Simulation summary

Task: estimate the HSE result for ordered NaBr0.2I0.8 (I4/mmm).
Answer: calculated direct band gap 4.647 eV

As measured, bulk Sr2Ta2O7 (Cmcm) has a band gap of 4.5 eV.
Task: estimate the HSE result for the (110) face of Sr2Ta2O7 (C2/m) (5.6 Å thick film).
Answer: calculated direct band gap 5.271 eV

Task: estimate the HISS+SOC result for the (110) surface of LiZrRhPb (F-43m) (6.9 Å film).
Answer: calculated direct band gap 0.184 eV

Task: estimate the HSE06+D3(BJ) result for Zr2Sn3S5Se5 (Cm).
Answer: calculated direct band gap 1.253 eV

Q: What does HISS give for the (001) face of SrMoO4 (P21/c) (10.5 Å thick film)?
A: The calculated direct band gap is 6.458 eV.

Q: What does HISS give for the (110) face of SnSSe (F-43m) (9.4 Å thick film)?
A: The calculated direct band gap is 1.646 eV.

Task: estimate the HSE result for a sheet of PbAt2 (R-3m) (2 layers).
Answer: calculated direct band gap 2.525 eV

Task: estimate the HISS result for the (11-20) face of KLi2As (R-3m) (11.0 Å thick film).
Answer: calculated direct band gap 1.176 eV

Task: estimate the HSE result for the (110) face of PdSeI2 (P-1) (10.7 Å thick film).
Answer: calculated direct band gap 1.519 eV

Q: What does N12-SX give for the (100) surface of Sc3AuO6 (P-1) (6.4 Å film)?
A: The calculated direct band gap is 4.131 eV.

Task: estimate the HSE12 result for the (010) face of Zn3Se2Te (Cc) (12.3 Å thick film).
Answer: calculated direct band gap 2.876 eV

In the lab, bulk GeO2 (rutile, P42/mnm) shows a band gap of 4.68 eV.
Task: estimate the HSE06@PBE result for the (100) face of tetragonal GeO2 (8.9 Å thick film).
Answer: calculated direct band gap 4.037 eV

Q: What does GW (G₀W₀@r2SCAN) give for TiSi2C3 (Imm2)?
A: The calculated direct band gap is 1.694 eV.

Task: estimate the r2SCAN+rVV10 result for the (010) face of Na4TlI5 (Immm) (13.2 Å thick film).
Answer: calculated direct band gap 3.802 eV

Q: What does r2SCAN+rVV10 give for Pb4SnSeTe4 (R-3m)?
A: The calculated direct band gap is 0.659 eV.

Q: What does HSE06+D3(BJ) give for a sheet of LaAuSTe (R-3m) (2 layers) (remark: doubtful)?
A: The calculated direct band gap is 0.327 eV.

Task: estimate the HSEsol result for a sheet of MoReS4 (Pm) (1 layer).
Answer: calculated direct band gap 1.275 eV and harmonic mean of the directional hole effective masses 0.993 m₀

Q: What does GGA-PBEsol give for the (010) surface of In5NP2As2 (Cm) (8.2 Å film)?
A: The calculated direct band gap is 0.895 eV.

Task: estimate the r2SCAN+SOC result for CsCuBr3 (I4/mmm).
Answer: calculated direct band gap 0.232 eV

Task: estimate the HSEsol result for the (101) surface of Ag2TeI4 (I4/m) (11.0 Å film).
Answer: calculated direct band gap 2.476 eV

As measured, bulk GaSb (zincblende, F-43m) has a band gap of 0.81 eV (4 K).
Q: What does DFT-LDA give for the (11-20) surface of GaSb (R-3m) (8.7 Å film)?
A: The calculated direct band gap is 0.680 eV.

Task: estimate the HISS result for ordered Sn0.5Ge0.5Se (P21/c).
Answer: calculated direct band gap 1.749 eV and harmonic mean of the directional hole effective masses 0.357 m₀

Task: estimate the mBEEF result for a sheet of Hf3TiS5Se3 (Cm) (1 layer).
Answer: calculated direct band gap 0.857 eV

Q: What does r²SCAN give for Pb2SnS3 (Pmmn)?
A: The calculated direct band gap is 0.922 eV.

Q: What does GGA-PBEsol give for the (110) face of Sc3In2Te6 (C2/m) (11.9 Å thick film) (remark: doubtful: the gap is so narrow that the bands may be crossed or inverted)?
A: The calculated direct band gap is 0.172 eV.

As measured, bulk Li2IrO3 (C2/m) has a band gap of 0.34 eV (optical conductivity onset).
Task: estimate the HISS+SOC result for the (010) face of α-Li2IrO3 (C2/m) (12.6 Å thick film).
Answer: calculated direct band gap 1.488 eV

Q: What does HSE give for the (110) surface of Pb2HgF6 (Immm) (10.0 Å film)?
A: The calculated direct band gap is 4.474 eV.

In the lab, La2O3 (C-form, Ia-3) shows an optical gap of 5.6 eV (film, onset of strong absorption, UV absorption edge).
Task: estimate the rSCAN result for the (10-11) face of hexagonal La2O3 (8.9 Å thick film).
Answer: calculated direct band gap 1.714 eV

Task: estimate the DFT-LDA result for the (110) face of ordered LiBr0.5I0.5 (I-42d) (10.7 Å thick film).
Answer: calculated direct band gap 4.307 eV

Task: estimate the DFT-LDA result for the (11-20) face of CdHgZnTe3 (P3m1) (4.5 Å thick film).
Answer: calculated direct band gap 1.923 eV

Q: What does HSE06+D3 give for a two-dimensional (2D) nanosheet of CdBr2 (R-3m) (1 monolayer)?
A: The calculated direct band gap is 4.546 eV.

Task: estimate the DFT-LDA result for a (110) thin film of CaCuBi (thickness ≈ 9 Å, Mg substituted for the outermost Ca) (remark: doubtful: the gap is so narrow that the bands may be crossed or inverted).
Answer: calculated direct band gap 0.066 eV